Crystal  Symmetry  System  Functional  Result  measured
LaMo2Ga2C  No. 123  same cell size and shape as LaMo2Si2C  r²SCAN+SOC  electronic density of states near the Fermi level (within about 0.2 eV) 0.493 states/eV per atom  -
V3C2N  No. 71  ε_biax = +1.5% in the (001) plane, all other strains zero  MS-PBEl  electronic density of states near the Fermi level (within about 0.2 eV) 0.634 states/eV per atom  -
SrLa2YRu  No. 123  -  GGA-PBEsol  electronic density of states near the Fermi level (within about 0.2 eV) 1.114 states/eV per atom; G_VRH 19.16 GPa; Young's modulus E in the Hill approximation 50.02 GPa; C11 73.61 GPa; C12 25.60 GPa; C13 28.00 GPa  -
Sc2C  No. 58  -  MS-B86bl  electronic density of states near the Fermi level (within about 0.2 eV) 0.827 states/eV per atom  -
Y6SnGeC2  No. 225  -  r²SCAN+SOC  electronic density of states near the Fermi level (within about 0.2 eV) 0.414 states/eV per atom  -
BaRh2GaAs  No. 107  ε_biax = +1% in the (100) plane  GGA-PBEsol  electronic density of states near the Fermi level (within about 0.2 eV) 0.298 states/eV per atom; E_strain 1.479 meV/atom; mean in-plane normal stress in the tension-positive convention 1.164 GPa  -
CaMg2Hg2  I4/mmm  on the lattice of CaMg2Au2  AM05  electronic density of states near the Fermi level (within about 0.2 eV) 0.484 states/eV per atom  -
GaB4P4Sb  No. 44  -  GGA-PBEsol  electronic density of states near the Fermi level (within about 0.2 eV) 0.049 states/eV per atom; G_VRH 102.9 GPa; Young's modulus E in the Hill approximation 244.9 GPa; isotropic Poisson ratio (VRH) 0.190; Vickers hardness HV from an empirical formula 15.53 GPa; longitudinal sound speed in the polycrystalline material 8.013 km s⁻¹  -
BaPtP  No. 187  -  LDA  electronic density of states near the Fermi level (within about 0.2 eV) 0.613 states/eV per atom; average Fermi velocity 4.669 10⁵ m/s  -
HfZr3Pd2  No. 99  at a pressure of 2 GPa  WC  electronic density of states near the Fermi level (within about 0.2 eV) 0.708 states/eV per atom  -
MnGe  P213  at 15 GPa  LDA  electronic density of states near the Fermi level (within about 0.2 eV) 0.617 states/eV per atom; spin polarization P close to the Fermi level 9.16 %; maximum site-projected spin moment 2.076 Bohr magnetons  MnGe (P213): ordered moment = 1.81 μB (for Mn, in a model of a helix of constant moment, at 1.8 K, by neutron diffraction, on a powder)
Hf2PdIn  P4/mmm  -  HSE  electronic density of states near the Fermi level (within about 0.2 eV) 0.608 states/eV per atom; average Fermi velocity 4.454 10⁵ m/s; G_VRH 38.04 GPa; Young's modulus E in the Hill approximation 103.2 GPa; C11 140.7 GPa; C12 106.9 GPa  -